First-principles data

| Compound | Symmetry | System | Functional | Calculated smallest direct gap [eV] | observed |
|---|---|---|---|---|---|
| Hf1 O2 S3 Se1 Zr1 | - | freestanding sheet, -1% equibiaxial in-plane strain | PBEsol | 1.011 | - |
| rutile magnesium fluoride | - | under an applied pressure of 7.5 GPa | HSE06@PBE | 9.871 | MgF2 (P42/mnm) at ambient pressure: band gap = 12.2 eV |
| WO3 | P-421m | - | r2SCAN | 1.642 | WO3 (P21/c): smallest direct gap = 3.5 eV (direct optical gap, photoelectrochemical) |
| ordered PtSe0.25S1.75 | - | freestanding sheet | HSE06@PBE | 2.704 | - |
| GeSi3O8 | C2/m | +1.5% biaxial strain in the (010) plane | r2SCAN+D3(BJ) | 4.188 | - |
| Ge1 O8 Si1 Sn2 | Pmmm, orthorhombic | uniaxial strain ∥ [100]: +1.6% | HSE06@PBE | 2.584 | - |
| 2H delafossite copper gallium oxide | - | - | GW (G0W0 from PBEsol) | 2.944 | CuGaO2 (Pna21): band gap = 1.47 eV (powder, diffuse reflectance absorption edge) |
| Al2 Hf1 O6 Sr1 | Imm2, orthorhombic | - | GW (G0W0 from PBE) | 5.992 | - |
| h-boron nitride | P63/mmc, hexagonal | uniaxial strain ∥ [1-100]: +3% | GW (G0W0 from PBE) | 4.958 | BN (hexagonal (layered), P63/mmc): smallest direct gap = 6.42 eV (film, 300 K, photocurrent excitation spectroscopy) |
| In1 N3 Sc2 | Immm, orthorhombic | biaxially strained by -1.2% in the (001) plane | PBEsol | 1.478 | - |
| Al1 Cd1 S7 Y3 | P63, hexagonal | biaxially strained by +1.5% in the (0001) plane | PBE0@PBE | 4.096 | - |
| Al1 As2 Ga2 Sb1 | Cm, monoclinic | - | r2SCAN+rVV10 | 0.422 | - |